Calculated properties

* CrGeNO (P4/mmm, #123): DFT (r2SCAN) electric field gradient Vzz at N -3.27 ×10²¹ V/m², EFG asymmetry parameter η at the N site 0.00, magnitude of the N quadrupole coupling constant 1.62 MHz, highest nuclear quadrupole resonance frequency of nitrogen 1.21 MHz
* NbTa2W8 (C2/m, #12): DFT (r2SCAN) mean atomic volume 16 Å3/atom
* MnPd12Sc3 (P4/mmm, #123): DFT (r2SCAN) d ln M/d ln V 0.30, bulk modulus (K) 159 GPa
* Cu2Ga5Ti4 (P2/m, #10): DFT (r2SCAN) electronic DOS at the Fermi energy 0.60 per eV per atom
* CoGa3Ti2 (P63/mmc, #194): DFT (r2SCAN) free-carrier plasma frequency 2.54 eV, root-mean-square Fermi velocity 3.04 ×10⁵ m/s, λ × ρ0 24.1 ×10⁻¹⁶ Ω m², ħω_p,min 2.47 eV, largest principal plasma frequency 2.66 eV, ρ × λ (best axis) 22.8 ×10⁻¹⁶ Ω m²
* CaHfF6 (Cmme): DFT (r2SCAN) cohesive energy per atom with spin-orbit coupling (SOC) 5.82 eV per atom
* Cl12IrRb4Sb (P4/mmm, #123): r2SCAN+rVV10 free-carrier plasma frequency 0.80 eV, root-mean-square Fermi velocity 1.76 ×10⁵ m/s, λ × ρ0 136 ×10⁻¹⁶ Ω m², ħω_p,min 0.38 eV, largest principal plasma frequency 0.95 eV, ρ × λ (best axis) 97.6 ×10⁻¹⁶ Ω m²
* O26S4Te4Tm4 (P-1, #2): DFT (r2SCAN) mean atomic volume 15 Å3/atom [experiment: volume 14.35 Å³/atom (100 K, diffraction)]
* F8KPaRb2 (I-4m2, #119): DFT (r2SCAN) calculated direct gap Eg,dir with spin-orbit coupling included 4.86 eV
* GeSbY (Cmcm, #63): DFT (r2SCAN) Re εr at 633 nm wavelength 0.73, imaginary part of the dielectric function at 633 nm 15
* AuSb5 (C2/m, #12), Mössbauer hyperfine parameters of 121Sb: r2SCAN+rVV10 average isomer shift relative to InSb -2.25 mm/s
* AgCuO6V2 (C2/c, #15): DFT (r2SCAN) average QTAIM charge of Ag 0.80 e, average QTAIM charge of Cu 0.95 e, average QTAIM charge of V 2.24 e, average QTAIM charge of O -1.04 e